formula; symmetry; case; method; remark; result; experiment
Al4InP4Sb; I-4; -; rev-vdW-DF2; -; harmonic mean of the directional hole effective masses 0.295 m_e; -
MoN2V; P-6; -; r2SCAN; -; "ρph(300 K) in the ab plane 16.23 μΩ cm; 300 K lattice-scattering resistivity along c 12.83 μΩ cm; total EPC strength λ 0.433; conduction-electron mean free path at room temperature 6.348 nm"; -
S; P3221; -; LDA; "doubtful: it relaxed to a cell whose proportions differ from the given one's by over 8%; without LO-TO splitting"; maximum zone-center phonon frequency (no LO-TO splitting) 499 cm-1; S (orthorhombic (rhombic), Fddd): highest zone-centre phonon 473 cm⁻¹ (polycrystal, 300 K, Raman-active Ag internal mode, Raman scattering)
In2N3Sc; P3m1; -1% (0001) biaxial strain; r2SCAN; -; out-of-plane strain ε⊥ for the (0001) orientation 0.719 %; -
As5Ga6InSb2; Imm2; P = 4.5 GPa; PET-OMat-S (machine-learned potential); without LO-TO splitting; maximum zone-center phonon frequency (no LO-TO splitting) 270 cm-1; -
Si3C; R-3m; -; PBEsol; -; E_form 0.28 eV per atom; -
GeSc2Se; P63/mmc; -; PBEsol; without LO-TO splitting; maximum zone-center phonon frequency (no LO-TO splitting) 294 cm-1; -
Sr6Ir3ZnCd2; Cm; -; PBEsol; -; "mass per unit volume 5.766 g/cm³; mean NN distance 2.843 Å; cell parameter a 7.803 Å; b 13.49 Å; c lattice constant 8.053 Å; β (conventional cell) 108.9 °"; -
CaO6SiTe; P-6c2; -; PBEsol; -; volume per atom 11.9 Å³/atom; -
GaIn3P3Sb; R3m; ε_[1-100] = -3%, uniaxial; PET-OMat-S (machine-learned potential); -; "E_strain 6.084 meV atom⁻¹; axial stress under uniaxial loading (tensile positive) -2.348 GPa"; -
Pb3S4Sn; R-3m; +2.4% (0001) biaxial strain; BEEF-vdW; -; theoretical band-gap energy 0.27 eV; -
InTi5; P4/mmm; -; PET-MAD-S 1.6 (machine-learned potential); -; lowest zone-centre optic mode frequency (negative when imaginary) 103.1 cm-1; -
CaLi2P2Sr; P-3m1; -; LDA (VWN); -; harmonic mean of the directional hole effective masses 0.245 m_e; -
RbS2Y; R3m; -; rSCAN; doubtful: it includes the strain energy of another functional's geometry; E_form -2.14 eV per atom; -
CsSe2Y; P-3m1; -; PBEsol; -; "harmonic mean of the directional hole effective masses 0.424 m_e; Hill-averaged shear modulus GH 20.92 GPa; Young's modulus (Voigt–Reuss–Hill average) 52.96 GPa; second-order elastic constant C11 65.36 GPa; second-order elastic constant C12 23.13 GPa"; -
BeCd2Te4Zn; R3m; +3% biaxial strain in (0001), no Poisson relaxation; PET-OMAD-S (machine-learned potential); without LO-TO splitting; maximum zone-center phonon frequency (no LO-TO splitting) 450 cm-1; -
AuCoGaTi; I-4m2; P = 4 GPa; rMS-RPBEl; -; "mean density of states in a window of roughly ±0.2 eV centred on EF 0.374 states/eV per atom; average Fermi velocity 3.229 10⁵ m/s; spin polarisation in the vicinity of the Fermi level 1.37 %; highest spin magnetic moment among all atomic sites 1.296 μB"; -
SrMnIrAs2; F222; -; r2SCAN; -; total magnetic moment per atom 0.00 μB/atom; -
GaInY2; Amm2; -; N12-SX; doubtful; average Fermi velocity 4.277 10⁵ m/s; -
MoTa2; P4/nmm; -; GAM; -; bulk modulus K 218 GPa; -
davemaoite (calcium metasilicate); Pm-3m; +4.5% biaxial strain in (110), no Poisson relaxation; CHGNet 0.3.0+D3(BJ) (machine-learned potential); -; lowest zone-centre optic mode frequency (negative when imaginary) -72.38 cm-1; -
Al2AuPdTa2; C2/m; -; PBEsol; without LO-TO splitting; maximum zone-center phonon frequency (no LO-TO splitting) 491 cm-1; -
Sr6GeO8; Fm-3m; -; vdW-DF; -; electron band mass 0.43 m_e; -
LuNaO2; P63/mmc; uniaxial ε_[1-100] = +2%, ε⊥ = 0; PBEsol; without LO-TO splitting; maximum zone-center phonon frequency (no LO-TO splitting) 495 cm-1; -
Ge4HfNi4Ti2Zr; Pm; -; r2SCAN; without LO-TO splitting; maximum zone-center phonon frequency (no LO-TO splitting) 293 cm-1; -
pyrochlore lutetium hafnate; Fd-3m; -; DD-RSH-CAM; -; theoretical band-gap energy 5.55 eV; -
GaZr2; I4/mcm; -; optB86b-vdW; -; mean density of states in a window of roughly ±0.2 eV centred on EF 1.024 states/eV per atom; -
Ni6SnV; P4/mmm; -; PET-OMat-S (machine-learned potential); -; volume per atom 12.1 Å³/atom; -
F6LiLuRb2; Fm-3m; -; r2SCAN; doubtful; harmonic mean of the directional hole effective masses 7.710 m_e; -
Cr3Sb8W; P422; -1.2% (110) biaxial strain; PBEsol+DMFT; -; "maximum long-time d-shell magnetic moment in the paramagnetic phase 3.887 μB; largest instantaneous d-shell moment m_inst 4.053 μB"; -
antiperovskite Ca3NBi; Pm-3m; at 0.5 GPa; PBEsol; -; "cell parameter a 4.830 Å; mass per unit volume 5.059 g/cm³; mean NN distance 2.615 Å; d_min(N–first shell) 2.415 Å; distance from nitrogen to the furthest atom in its first coordination sphere 2.415 Å; dilatation ΔV/V -0.827 %"; Ca3NBi (Pm-3m) at ambient pressure: a = 4.888 Å (powder X-ray diffraction)
AgBr4CoCu; I-4; ε_[110] = +1.5%, uniaxial; HSE06; -; total magnetic moment per atom 0.43 μB/atom; -